Simulation summary

magnesium zinc telluride (MgZnTe₂) (space group R3m), (112̄0) slab, 8.8 Å film
functional: DFT (PBE)
ionization energy: 5.47 eV

NiAs-type nickel monoantimonide, (112̄0) slab, 7.8 Å film
functional: CHGNet 0.3.0 (machine-learned potential)
surface energy: 0.54 J/m2

SnSiO₄ (space group Pmn2₁), (100) slab, 4.4 Å film
functional: DFT (r2SCAN)
mean distance to the nearest neighbour: 1.729 Å
distance between the film's outermost nuclei: 4.542 Å
shortest distance between two atoms: 1.536 Å

CoPtGeSi (space group Pmn2₁), (100) slab, 7.0 Å film
functional: DFT (r2SCAN)
surface energy: 1.86 J/m2

Si₂P₂O (space group Cmc2₁), (010) slab, 12.7 Å film
functional: DFT (LDA)
electron affinity: 4.22 eV

potassium sodium chloride (KNa₂Cl₃) (space group Immm)
functional: r2SCAN+D3(BJ)
formation energy: -2.18 eV/atom

Ta2O5 (space group Pmmn), (010) surface, 13.0 Å film
functional: DFT (PBEsol)
calculated band gap: 0.90 eV
experimental value: Ta2O5 (phase not stated): band gap = 4.0 eV (n-type)

TiGeO₄ (space group Cmmm), N incorporated on the O sublattice (N_O) (next to 2 Ge and 1 Ti), 25% N
functional: DFT (PBE)
net spin moment of the cell: 1 μB
largest spin moment on one atom: 0.586 μB

Ga2Al3Sb5 (space group C2), Cd substituting for Ga, 1 in 6
functional: PET-OMat-S (machine-learned potential)
substitution energy: 0.47 eV

MgZnHg6SeSTe6 (space group R3m)
functional: MACE-MPA-0 (machine-learned potential)
formation energy: -0.31 eV/atom

L12 Fe3Ni (space group Pm-3m), (111) surface, 4.0 Å film
functional: vdW-DF
net magnetic moment: 2.16 μB/atom

cobalt nickel silicide (CoNiSi₂) (space group Pmc2₁), (010) slab, 17.3 Å film
functional: PET-OMat-S (machine-learned potential)
surface energy: 2.89 J/m2

Si5C (space group I-4m2), neutral Si vacancy (site 1 of 3), 30-atom cell, Si-rich
functional: PET-MAD-S 1.6 (machine-learned potential)
formation energy: 1.15 eV

bcc vanadium metal, (311) slab, 5.9 Å film
functional: DFT (PBEsol)
remark: doubtful: it includes the strain energy of another functional's geometry
surface energy: 3.17 J/m2
experimental value: V (bcc, Im-3m): mean surface energy = 2.5 J/m²

alpha-gallium(III) phosphate
functional: SevenNet-0 (machine-learned potential)
volume: 13.7 Å³/atom
experimental value: volume = 12.60 Å³/atom (173 K, diffraction)

OsZr (space group Pm-3m), neutral Os vacancy, 32-atom cell
functional: DFT (PBE)
density of states within about 0.4 eV of the Fermi level: 0.303 states/eV per atom

hafnium titanium tin sulfide (Hf₄TiSnS₁₂) (space group P1̄), 2D sheet, 2 layers
functional: r2SCAN+D3(BJ)
mean distance to the nearest neighbour: 2.501 Å
height between the outermost atoms: 8.831 Å
mean spacing of the layers: 5.890 Å

β-gallium monoselenide (space group P6₃/mmc), 2D sheet, 1 layer
functional: r2SCAN+D3(BJ)
electron affinity: 3.50 eV
experimental value: GaSe (phase not stated): electron affinity = 3.35 eV

GeSe2 (space group P-3m1)
functional: LDA (VWN)
density of states within about 0.2 eV of the Fermi level: 0.334 states/eV per atom
mean Fermi velocity: 3.496 10⁵ m/s

manganese aluminium boride MAB phase, Pb incorporated on the Al sublattice (Pb_Al), 10% Pb
functional: DFT (PBEsol)
lattice constant a: 2.860 Å
lattice constant b: 11.30 Å
lattice constant c: 2.808 Å
mean distance from the doped site to its 2 nearest neighbours: 2.512 Å
change in volume per atom: 2.761 %

Hf₄Zr₂Se₇S₅, 2D sheet
functional: DFT (r2SCAN)
remark: doubtful: it includes the strain energy of another functional's geometry
formation energy: -1.65 eV/atom

In₄Se₃S (space group Pmn2₁), 2D sheet, 1 layer
functional: PBE+D3(BJ)
remark: doubtful
ionization energy: 6.12 eV

copper tin sulfide (CuSnS₂) (space group P4mm), 2D sheet, 5 layers
functional: rev-vdW-DF2
remark: doubtful
cleavage energy: 0.59 J/m2

Cu-Ag-In-Sn compound Cu₂Ag₂In₃Sn (space group Pmm2)
functional: DFT (PBE)
density: 8.236 g/cm³
mean distance to the nearest neighbour: 2.770 Å
lattice constant a: 3.602 Å
lattice constant b: 4.318 Å
lattice constant c: 10.45 Å
mean distance from Cu to its 9 nearest neighbours: 2.875 Å

manganese cobalt sulfide (MnCoS₂) (space group R3̄m), (112̄0) slab, 5.3 Å film
functional: DFT (LDA)
density of states within about 0.2 eV of the Fermi level: 0.948 states/eV per atom
spin polarisation near the Fermi level: -47.32 %
largest spin moment on one atom: 3.613 μB

HfZrSe₂Te₂ (space group P2/m), 2D sheet, 1 layer
functional: r2SCAN+D3(BJ)
cleavage energy: 0.34 J/m2

Ni-Zn-Ga compound NiZnGa₂ (space group P3̄m1), (101̄0) slab, 10.0 Å film
functional: DFT (PBEsol)
mean distance to the nearest neighbour: 2.358 Å
distance between the film's outermost nuclei: 7.838 Å
shortest distance between two atoms: 2.299 Å

tungsten molybdenum selenide (WMoSe₄) (space group P6̄m2), As incorporated on the Se sublattice (As_Se) (next to 3 W), 1 in 16
functional: vdW-DF-cx
calculated widest gap near the Fermi level: 0.464 eV
calculated gap between filled and empty levels: 0.000 eV
experimental value: Mo0.5W0.5Se2 (monolayer, P63/mmc): optical gap = 1.63 eV (monolayer, 12 K, photoluminescence)

Al₄B₄N₄SbAs₃ (space group P6̄m2)
functional: PBE+D3(BJ)
mean electron effective mass: 0.22 m_e

Si₂GeC (space group P6₃mc)
functional: DFT (PBE)
volume: 15.5 Å³/atom

MgGeO3 (space group C2/m), (100) surface, 16.0 Å film
functional: DFT (PBEsol)
electron affinity: 4.52 eV

1T-HfS2 (space group P-3m1), neutral S vacancy, 27-atom cell, Hf-rich
functional: r2SCAN+rVV10
remark: doubtful: it includes the strain energy of another functional's geometry
formation energy: 1.65 eV